DFT results

Calculations on the (110) surface of CdMgAgTlSe4 in No. 82 with DFT-r2SCAN (remark: may be polar) yield a surface energy of 0.42 J/m2. Calculations on germanium monoarsenide in No. 2 with DFT-r2SCAN yield a density of 3.26 g/cm³, an energy above competing phases of 29 meV/atom and a cohesive energy of 3.41 eV/atom. Experiment gives GeAs (tetragonal high-pressure phase (distorted NaCl), quenched, I4mm) a density of 6.1 g/cm³ (X-ray density). With DFT-HSE06, we obtain for magnesium ditantalate in No. 150 a computed band gap of 5.14 eV. As measured, MgTa2O6 (P42/mnm) has an optical gap of 4.28 eV (at an unstated temperature, from the absorption edge in transmission, on a single crystal). Calculations on the (10-12) surface of intermetallic Th2Co3Ga in No. 194 with RPBE yield an adsorption energy of N by RPBE of -1.15 eV. With DFT-r2SCAN, we obtain for wurtzite-stannite copper zinc silicon selenide a magnetic moment of 0.00 μB/atom. With DFT-r2SCAN, we obtain for the tantalum gold nitride Ta8Au4N3 in No. 10 a magnetic moment of 0.00 μB/atom. Calculations on intermetallic Fe3Co in No. 123 with DFT-r2SCAN yield a largest atomic moment of 2.90 μB, a magnetisation of 2.50 T and a size of the spin polarisation at Fermi level of 22 %. In the lab, Fe3Co (phase not stated) shows a saturation magnetisation of 2.504 T (298 K). Calculations on the H interstitial in SnAlGaMgN4 in No. 82 with DFT-r2SCAN (remark: may include the filling of a band) yield a binding energy of one added H atom of -1.91 eV. Calculations on the (11-23) surface of intermetallic Ti3Mo2Ru2 in No. 166 with DFT-r2SCAN yield a work function of 3.91 eV. With DFT-r2SCAN, we obtain for Sc12Co2OsSnSi2 in Immm a computed band gap of 0.00 eV. With DFT-r2SCAN, we obtain for a neutral vacant N site in manganese titanium nitride MnTi2N3 in No. 139 (μ_N at the N-rich limit) a formation energy of 0.81 eV. With DFT-r2SCAN, we obtain for the calcium molybdenum oxide Ca3MoO6 in No. 14 a volume of 12.8 Å³/atom.